Heusler Rh2CuSn (Fm-3m): theory against experiment

Lattice constant a. Experiment gives 6.146 Å (Heusler). Calculations give 6.143 Å with PBE0, 6.218 Å with DFT-PBE, 6.171 Å with vdW-DF3-opt2, 6.131 Å with OFR2, 6.154 Å with DFT-r2SCAN, 6.27 Å with LAK, 6.089 Å with HSEsol, 6.128 Å with DFT-PBEsol, 6.107 Å with revPBE+D3, 6.122 Å with r2SCAN+D3, 6.144 Å with DFT-HSE06, 6.249 Å with revPBE, 6.178 Å with rev-vdW-DF2 and 6.075 Å with DFT (LDA).

Volume. Measurements give 14.51 Å³/atom (diffraction). Calculations give 14.34 Å³/atom with PET-OMAD-S (machine-learned potential), 14.69 Å³/atom with vdW-DF3-opt2, 14.68 Å³/atom with optB86b-vdW, 14.4 Å³/atom with OFR2, 13.87 Å³/atom with HSE06+D3, 14.49 Å³/atom with DFT-HSE06, 14.56 Å³/atom with DFT-r2SCAN, 14.43 Å³/atom with r2SCANh, 14.98 Å³/atom with PET-OMat (a learned potential that was trained on PBE), at its own relaxed structure and not DFT's, 15 Å³/atom with optB88-vdW, 14.38 Å³/atom with DFT-PBEsol, 15 Å³/atom with DFT-PBE, 15.25 Å³/atom with revPBE and 14.34 Å³/atom with r2SCAN+D3.